| crystal | symmetry | case | method | remark | result | measured |
|---|---|---|---|---|---|---|
| BaSb2O6 | P-31m | - | DFT (PBE) | - | mean atomic volume 16.3 Å3/atom | volume = 15.59 Å³/atom (294 K, diffraction) |
| trigonal NbReS$_{2}$Se$_{2}$ | #156 | - | r²SCAN+rVV10 | - | mass density 6.945 g/cm³; mean nearest-neighbour (NN) spacing 2.471 Å; lattice constant a 3.359 Å; unit-cell edge length c 12.26 Å; Nb-site bond length averaged over the 6 nearest neighbours 2.526 Å | - |
| cubic GdO$_{2}$ | #225 | at 4 GPa | PBEsol+U | - | total magnetic moment per atom 2.00 μB per atom | - |
| tetragonal potassium hexafluoroantimonate | #132 | at 10 GPa | PET-OMat-S (machine-learned potential) | - | mean atomic volume 13.9 Å3/atom | - |
| LuIn2GaO6 | R3 | - | SevenNet-l3i5 (machine-learned potential) | - | elastic stiffness constant C$_{44}$ 63.24 GPa; Poisson's ratio (Hill) 0.326; speed of sound (longitudinal, polycrystalline) 5.746 km/s; transverse elastic wave velocity in the polycrystal 2.921 km/s; Debye temperature (elastic) 419.9 K | - |
| orthorhombic GeO$_{8}$Si$_{3}$ | #65 | - | r2SCAN meta-GGA | doubtful: it includes the strain energy of another functional's geometry | E$_{f}$ -2.64 eV per atom | - |
| rhombohedral S$_{5}$Se$_{3}$Sn$_{4}$ | #160 | -1.6% biaxial strain in the (0001) plane | DFT (PBE) | - | electron effective mass m* 0.29 m₀ | - |
| CdZnTe2 | Pmc21 | - | DFT (PBE) | - | Debye temperature (elastic) 181.8 K | - |